r2SCAN+D4 gives KAl$_{3}$(SO$_{4}$)$_{2}$(OH)$_{6}$ in R$\bar{3}$m, no. 166 a compressional wave velocity v$_{p}$ of 7.07 km s⁻¹, a v$_{T}$ of 4.41 km s⁻¹ and a Θ$_{D}$ of 677 K.
rev-vdW-DF2 gives rock-salt chromium nitride a formation energy of -0.63 eV per atom. Measurements on it find a formation enthalpy of -123.5 kJ/mol (fcc, 298 K).
DFT-r2SCAN predicts that kesterite copper zinc germanium sulfide in I$\bar{4}$, no. 82 has a formation energy of -0.57 eV per atom.
optB88-vdW predicts that spinel CdSc$_{2}$S$_{4}$ has a cell length a of 10.783 angstrom. When it is measured, a = 10.733 Å (spinel).
DFT-PBE predicts that diaspore (AlO(OH)) in Pnma has a formation energy of -2.27 eV per atom. In experiments on AlO(OH) (Pnma), the formation enthalpy is -1000 kJ/mol (α, orthorhombic, 298.15 K).
OFR2 gives Tl$_{3}$TaS$_{4}$ in I$\bar{4}$3m, no. 217 a volume per atom of 27.9 Å^3/atom. As measured, it has a volume of 28.20 Å³/atom (diffraction).
r2SCAN+D3 predicts that BaCuB2O5 in C2 has a formation energy of -2.41 eV per atom.
DFT-PBEsol gives SrAuSi3 in I4mm a volume per atom of 19.0 Å^3/atom.
r2SCAN0 predicts that NaScSe2O6 in No. 62 has a theoretical smallest direct gap of 6.56 eV. Measurements on it find an optical gap of 5.5 eV (298 K, UV-vis diffuse reflectance).
DFT-HSE06 predicts that Ba$_{2}$GaSe$_{4}$ in P2$_{1}$/c, no. 14 (on the r2SCAN+rVV10 structure) has a theoretical electronic band gap of 1.91 eV. When Ba2GaSe4 (P21/c) is measured, the band gap is 1.63 eV (UV/vis/NIR diffuse reflectance).
PBE+D3 gives K$_{3}$Ta$_{2}$AsSe$_{11}$ in Cc, no. 9 a formation energy of -0.71 eV per atom.
AFQMC gives yttrium chloride (YCl$_{3}$) in C2/m, no. 12 (on the r2SCAN+rVV10 structure) an atomisation energy per atom of 4.74 eV per atom. In the lab, it shows a cohesive energy of 4.64 eV per atom (heats of formation).